DFT results

At the PET-OMat-S (machine-learned potential) level, monoclinic Li2Ga2Se3Te (C2) (biaxially strained by -1% in the (010) plane) shows a volume of 25 Å^3/atom. According to PET-OMAD-S (machine-learned potential), monoclinic In2PbGeTe2 (Cm) (remark: doubtful: it includes the strain energy of another functional's geometry) has an energy relative to the composition-weighted average of InGeTe and InPbTe in their R-3m forms of 2.745 meV per atom. According to rVV10, triclinic ZnPSe2S (P-1) has a volume of 23 Å^3/atom. At the r2SCAN level, rhombohedral SrLaPSe (R3m) shows a volume of 30 Å^3/atom. At the r2SCAN+D3(BJ)-ATM level, MgY3Ga2 (P4/mmm) shows a D(E) averaged from about 0.4 eV below to about 0.4 eV above E_F of 0.587 states/eV per atom. At the MEAM (force field) level, L12 FePt3 (Pm-3m) (biaxially strained by -0.8% in the (001) plane) (remark: not the ground state) shows a volume of 14 Å^3/atom. In the lab, unstrained FePt3 (Pm-3m) shows a volume of 14.42 Å³/atom (diffraction). According to PBEsol, WRh4 (I4/m) has an enthalpy of formation of -0.2 eV per atom. According to rev-vdW-DF2, rhombohedral molybdenum disulfide (+1.5% [11-20] uniaxial strain) has a strain energy per atom of 2.399 meV per atom and a uniaxial stress (+ tensile, − compressive) of 2.891 GPa. At the r2SCAN level, Al6P5As (C222) (at 1 GPa) (remark: without LO-TO splitting) shows a highest phonon wavenumber at q = 0 (without LO–TO splitting) of 459 1/cm. At the PBEsol level, rhombohedral Zn3GaAlSe6 (R3m) shows a theoretical E_g of 0.0 eV. At the r2SCAN level, monoclinic CsRb2InBr3Cl (Pm) (ε_biax = +1.6% in the (001) plane, all other strains zero) shows a mean nearest-neighbor separation of 3.339 Å, a minimum first-shell distance around Cl of 3.267 Å and a distance from Cl to its farthest first-shell neighbor of 3.650 Å. According to HSE06, monoclinic CdSnGeZnO4 (Pm) has a theoretical E_g of 1.5 eV.